Computed values

Within MACE-MPA-0+D3(BJ) (machine-learned potential), AuSO₃ (space group P2₁/m, no. 11) (remark: without LO-TO splitting) is found to have a maximum zone-center phonon frequency (no LO-TO splitting) of 976 1/cm. GaAlCO (space group P3m1, no. 156) (+3.6% uniaxial strain along [0001]) was studied in PBEsol (remark: without LO-TO splitting), where its maximum zone-center phonon frequency (no LO-TO splitting) equals 661 1/cm. zinc tin nitride (ZnSnN₂) (space group R3m, no. 160) was studied in PBE (remark: without LO-TO splitting), where its maximum zone-center phonon frequency (no LO-TO splitting) equals 602 1/cm. rocksalt scandium monoselenide was studied in r2SCAN+SOC (remark: without LO-TO splitting), where its maximum zone-center phonon frequency (no LO-TO splitting) equals 238 1/cm. Within PBEsol, fluorite hafnia (at 12 GPa) (remark: without LO-TO splitting) is found to have a maximum zone-center phonon frequency (no LO-TO splitting) of 624 1/cm. In the lab, HfO2 (P21/c) at ambient pressure shows a highest zone-centre phonon of 773 cm⁻¹ (Raman scattering). Within Stillinger-Weber (force field), zincblende mercury selenide (space group F-43m, no. 216) (+1.2% biaxial strain in the (001) plane) (remark: without LO-TO splitting) is found to have a maximum zone-center phonon frequency (no LO-TO splitting) of 215 1/cm. When unstrained HgSe (F-43m) is measured, the highest zone-centre phonon is 133 cm⁻¹ (90 K, Raman scattering). Within PBEsol+D3, RbMg₂AsSe (space group I-4m2, no. 119) (-1.5% biaxial strain in the (001) plane) (remark: without LO-TO splitting) is found to have a maximum zone-center phonon frequency (no LO-TO splitting) of 331 1/cm. Within PBEsol, Sr₂CaF₆ (strontium calcium fluoride) (space group Immm, no. 71) (at 15 GPa) (remark: without LO-TO splitting) is found to have a maximum zone-center phonon frequency (no LO-TO splitting) of 419 1/cm. Within PBE, zincblende indium arsenide (space group F-43m, no. 216) (+2.4% biaxial strain in the (111) plane) (remark: without LO-TO splitting) is found to have a maximum zone-center phonon frequency (no LO-TO splitting) of 198 1/cm. Experimentally, unstrained InAs (zinc blende, F-43m) has a highest zone-centre phonon of 218.7 cm⁻¹ (300 K, micro-Raman backscattering). the Th-Ru-Pb compound ThRu₂Pb₂ (space group I4/mmm, no. 139) was studied in PBEsol (remark: without LO-TO splitting), where its maximum zone-center phonon frequency (no LO-TO splitting) equals 230 1/cm. Within PET-OMat-S (machine-learned potential), TiPdSi₄ (titanium palladium silicide) (space group R-3m, no. 166) (remark: without LO-TO splitting) is found to have a maximum zone-center phonon frequency (no LO-TO splitting) of 382 1/cm. Within PET-OMAD-S (machine-learned potential), TaSi₃C₄ (space group P3m1, no. 156) (remark: without LO-TO splitting) is found to have a maximum zone-center phonon frequency (no LO-TO splitting) of 872 1/cm. ScTaO4 (space group P-4m2) was studied in MACE-MPA-0 (machine-learned potential) (remark: without LO-TO splitting), where its maximum zone-center phonon frequency (no LO-TO splitting) equals 647 1/cm. Within PBEsol, hexagonal lanthana (-4.5% biaxial strain in the (11-20) plane) (remark: without LO-TO splitting) is found to have a maximum zone-center phonon frequency (no LO-TO splitting) of 460 1/cm. Experiment gives unstrained La2O3 (P-3m1) a highest zone-centre phonon of 408 cm⁻¹ (single crystal, Raman spectroscopy). Within MACE-MPA-0 (machine-learned potential), CaCl2-type CaBr2 (space group Pnnm) (-1.2% biaxial strain in the (100) plane) (remark: without LO-TO splitting) is found to have a maximum zone-center phonon frequency (no LO-TO splitting) of 201 1/cm. CoNiGe₄ (cobalt nickel germanide) (space group R-3m, no. 166) was studied in SevenNet-l3i5 (machine-learned potential) (remark: without LO-TO splitting), where its maximum zone-center phonon frequency (no LO-TO splitting) equals 237 1/cm.